Simulation summary

RbSc$_3$Ta$_2$W$_2$O$_{16}$ in C2/m, (001) facet | DFT-r2SCAN | semilocal EA: 3.30 eV | semilocal ionisation potential IP = E$_{vac}$ − E$_V$: 6.70 eV
AuVO$_4$ in Imma | DFT-r2SCAN | E$_{form}$: -1.16 eV/atom
ZnTa$_3$Se$_6$ in P6$_3$22 | DFT-r2SCAN | volume per atom: 20.6 Å³ per atom
Li2Pd2Al in I4/mmm | DFT-PBEsol | magnetization M: 0.00 Bohr magnetons per atom
MgSnO$_3$ (magnesium metastannate) in P-31c | DD-RSH-CAM with spin-orbit coupling | theoretical energy gap: 5.77 eV [expt.: MgSnO3 (phase not stated): optical gap = 3.38 eV (film, direct allowed, spray-deposited from 1:1 Mg:Sn solution, annealed at 500 C, Tauc plot)]
double perovskite tricalcium tungstate | HSEsol | theoretical energy gap: 4.75 eV [expt.: band gap = 3.6 eV (powder, diffuse reflectance)]
CoBi$_3$ in P2$_1$/c, (011) facet | r2SCAN+rVV10 | specific surface energy: 0.33 J m-2
SrNb2O3 in I4/mmm | DFT-r2SCAN | volume per atom: 14.6 Å³ per atom
monoclinic La5AuTe4 in No. 12 | r2SCAN+rVV10 | volume per atom: 33.1 Å³ per atom
MgHgTe$_2$ in Pmc2$_1$ | r2SCAN+rVV10 | theoretical energy gap: 1.12 eV
Cs$_8$Fe$_8$SnGe$_{15}$O$_{48}$ in P1 | r2SCAN+U | E$_{form}$: -1.90 eV/atom
La3SnO2 in I4/mmm | r2SCAN+rVV10 | E$_{form}$: -2.45 eV/atom
Sc$_3$RhS$_6$ in C2/c | r2SCAN+D4 | modulus of rigidity (G): 39 GPa | E-modulus: 98 GPa
Ba$_2$PbB$_6$O$_{12}$ in R-3 | DFT-r2SCAN | magnetization M: 0.00 Bohr magnetons per atom
Ni$_2$Ir$_{11}$HgSn$_{12}$Bi$_2$ in R-3m | DFT-r2SCAN | volume per atom: 20.1 Å³ per atom
TiSiSb in P4/nmm | DFT-r2SCAN | B$_0$: 117 GPa
W$_2$Co$_3$Ru$_3$ in Pm | DFT-r2SCAN | magnetization M: 0.00 Bohr magnetons per atom
GaAl2Te3 in C2/m | DFT-HSE06 | theoretical energy gap: 1.99 eV
CoZn in P4/mmm | DFT-r2SCAN | E$_{form}$: 0.01 eV/atom
SnGe$_3$O$_8$ in Cmmm | DFT-HSE06 | theoretical energy gap: 3.27 eV
Ba$_3$SbBO$_3$ in P6$_3$/mmc, (10-13) facet | DFT-r2SCAN (remark: may be polar) | specific surface energy: 0.71 J m-2
tetragonal Co5ZnB2 in No. 140 | DFT-r2SCAN | volume per atom: 9.6 Å³ per atom
Al$_2$Cr$_3$O$_{12}$ (aluminum chromate) in P2$_1$/c | DFT-HSE06 | theoretical smallest direct gap: 3.69 eV
Mn$_6$Sc$_2$O$_9$ in P-31m | DFT-r2SCAN | volume per atom: 11.3 Å³ per atom